Computed values

Within HSE06@PBE, GaAl2BN4 [No. 25] is found to have a calculated lowest direct bandgap of 3.845 eV.

Within PBE+D4, CdMgS2 [R3m] (+1.5% biaxial strain in the (0001) plane) is found to have a calculated lowest direct bandgap of 1.932 eV.

Within PBE, a nanosheet of AsI3 (+1% biaxial strain in its plane) is found to have a calculated lowest direct bandgap of 2.329 eV.

Within r2SCAN, WMoS4 [No. 160] (+0.75% biaxial strain in the (0001) plane) is found to have a calculated lowest direct bandgap of 1.587 eV. When unstrained WMoS4 (alloy, P63/mmc) is measured, the smallest direct gap is 1.92 eV (80 K, reflectance).

Within GW (G0W0 from PBE), AlNbO4 [Cmmm] (+1% uniaxial strain along [001]) is found to have a calculated lowest direct bandgap of 3.080 eV.

HgMg3S4 [No. 8] was studied in HSE06@PBE, where its calculated lowest direct bandgap equals 2.650 eV.

Within rev-vdW-DF2, Al2B2N3P [No. 25] (at 0.5 GPa) is found to have a calculated lowest direct bandgap of 2.018 eV.

Within PBEsol+D3(BJ), kyawthuite (BiSbO4) (+1.2% shear strain between [010] and [001]) is found to have a calculated lowest direct bandgap of 2.623 eV.

SrTiO3 [P63/mmc] was studied in PBE0, where its calculated lowest direct bandgap equals 4.106 eV. When SrTiO3 (cubic perovskite, Pm-3m) is measured, the smallest direct gap is 3.75 eV.

La2ScAlO6 [R-3] (+1.6% biaxial strain in the (0001) plane) was studied in BLYP, where its calculated lowest direct bandgap equals 4.246 eV.

hexagonal CsMgCl3 [P63/mmc] (-0.75% uniaxial strain along [0001]) was studied in r2SCAN+rVV10, where its calculated lowest direct bandgap equals 6.190 eV. Measurements on unstrained CsMgCl3 (P63/mmc) find a band gap of 8.5 eV.

h-BN [P63/mmc] was studied in MS2, where its calculated lowest direct bandgap equals 3.981 eV. As measured, BN (hexagonal (h-BN), P63/mmc) has a smallest direct gap of 6.45 eV (film, doped, 300 K, photocurrent excitation spectroscopy).